Calculated properties

Crystal & Symmetry & Case & experiment & Functional & Remark & Calculated minimum vertical band gap [eV] \\
\hline
orthorhombic ordered Ba₁.₅Sr₀.₅ZrO₄ & Amm2 & - & - & DFT (r2SCAN) & - & 3.707 \\
Sn2Ge2STe3 & Cm & - & - & PBEsol0 & - & 1.371 \\
tetragonal ordered Ge₀.₅Si₂.₅N₄ & I4̄ & biaxial ε∥ = +2%, (110) plane & - & GLLB-SC & - & 5.427 \\
monoclinic ordered AsSbSe₀.₅Te₂.₅ & Pm & - & - & DFT (r2SCAN) & doubtful: the k-points may have missed a band edge, or a crossing of bands & 0.269 \\
monoclinic ordered ZnIn₀.₅Al₁.₅O₄ & Cm & uniaxial strain ε = -1% along [100] & - & HSE06@PBE & - & 3.999 \\
Zn2AsBr & R3m & +1.5% shear strain between [0001] and [1-100] & - & hybrid DFT (HSE06) & - & 0.289 \\
orthorhombic InYBa₂Se₅ & Cmc2₁ & - & band gap = 2.31 eV (powder, diffuse reflectance) & DFT (r2SCAN) & - & 1.564 \\
monoclinic ordered Hf₀.₅Zr₀.₅O₂ & Pc & pressure: 16 GPa & - & DFT (r2SCAN) & - & 5.000 \\
hexagonal GaInZn₄O₇ & P6₃/mmc & - & - & DFT (r2SCAN) & - & 1.409 \\
CdF₂ & - & atomically thin sheet & - & HSE06@PBE & - & 5.878 \\
KSbO3 & R-3 & - & - & hybrid DFT (HSE06) & - & 4.368 \\
In2AlAs2Sb & P3m1 & - & - & PBE0 & - & 0.517 \\
monoclinic ordered SnSe₀.₇₅Te₀.₂₅ & Pm & - & - & rev-vdW-DF2 & - & 0.693 \\
hexagonal ordered W₀.₅Mo₀.₅Te₂ & P6̄m2 & biaxial ε∥ = -3%, (0001) plane & - & rev-vdW-DF2 & - & 1.030 \\
trigonal HfSeS & P3̄m1 & biaxial ε∥ = -1.5%, (0001) plane & - & PBEsol0 & - & 2.306 \\
Janus SnSSe & P3m1 & - & - & GW (G₀W₀@LDA) & - & 1.655 \\
orthorhombic ordered In₀.₂₅Ga₀.₅Al₀.₂₅Sb & Pmm2 & - & - & DFT (r2SCAN) & - & 0.540 \\
orthorhombic ordered Ge₀.₅Si₀.₅O₂ & Fmmm & pressure: 3 GPa & - & PBE+D3 & - & 3.833 \\
Sb2S3 & C2/m & -1.5% biaxial strain in the (001) plane & unstrained Sb2S3 (Pnma): smallest direct gap = 1.72 eV (single crystal, optical absorption) & PBE0@PBE & - & 2.227 \\
orthorhombic ordered W₀.₅Mo₀.₅Se₂ & Pmmn & uniaxial strain ε = -0.5% along [010] & unstrained W0.5Mo0.5Se2 (alloy, P63/mmc): smallest direct gap = 1.56 eV (optical absorption at room temperature) & HSE06+D3(BJ)-ATM & - & 1.591 \\
orthorhombic ordered AlP₀.₅As₀.₂₅Sb₀.₂₅ & Pmm2 & uniaxial strain ε = +1% along [010] & - & DFT-PBEsol & - & 0.556 \\
rhombohedral ordered Al₀.₅In₀.₅N & R3̄m & - & Al0.5In0.5N (alloy, wurtzite, P63mc): optical gap = 2.56 eV (film, sputtered on sapphire, degenerate n-type 10^20-10^21 cm-3, Burstein-Moss shifted) & DFT (LDA) & - & 1.960 \\
rock-salt LiCl & Fm-3m & -2% uniaxial strain along [111] & unstrained LiCl (NaCl structure, Fm-3m): band gap = 9.4 eV & hybrid DFT (HSE06) & - & 7.605 \\
cubic perovskite MgKF₃ & Pm3̄m & biaxial ε∥ = +2.4%, (001) plane & - & PBE0@PBE & - & 10.02 \\